Measurements on GaAs (F-43m) find a highest zone-centre phonon of 267.5 cm⁻¹ (zone-centre TO phonon). zinc-blende GaAs (F-43m) was studied in PET-MAD, harmonic, on a structure that the potential relaxed and DFT didn't (remark: without LO-TO splitting), where its top zone-centre optical mode equals 259 cm⁻¹.

barium manganite (BaMnO3) (P63mc, No. 186) was studied in rev-vdW-DF2 (remark: in its own antiferromagnetic order), where its total magnetic moment per atom equals 0.00 μB per atom.

Experiment gives NbCr2 (Fd-3m) a bulk modulus of 229.4 GPa (experiment quoted from Chu et al. 1995). Within optB88-vdW, cubic Laves phase NbCr2 is found to have a compression modulus of 231 GPa.

Experiment gives KCN (Fm-3m) a formation enthalpy of -113 kJ/mol, or -0.3904 eV/atom (298 K). Within RPA, potassium cyanide (KCN) (Pmmn, No. 59) (based on the r2SCAN crystal structure) is found to have an E_f of -0.44 eV atom⁻¹.

Within SCAN, A15 V3Ir is found to have an E_f of -0.68 eV atom⁻¹.

As measured, AlSb (F-43m) has a formation enthalpy of -50.4 kJ/mol (298 K, tabulated standard enthalpy). aluminum antimonide (AlSb) (F-43m, No. 216) was studied in r2SCAN+rVV10, corrected for spin-orbit coupling, where its E_f equals -0.24 eV atom⁻¹.

Within BEEF-vdW, crednerite CuMnO2 is found to have a polycrystalline shear modulus G of 38.3 GPa, an isotropic Young's modulus of 101 GPa, a Poisson's ratio (polycrystalline average) of 0.323, an elastic modulus C11 of 87.8 GPa, an elastic modulus C12 of 43.5 GPa and an elastic modulus C13 of 58.8 GPa.

Experimentally, BaO (Fm-3m) has a smallest direct gap of 3.98 eV (NaCl type, single crystal, 2 K, direct gap at X point). Within QSGW with the vertex, rock-salt BaO (Fm-3m) (on the r2SCAN structure) is found to have a calculated min. direct gap of 4.71 eV.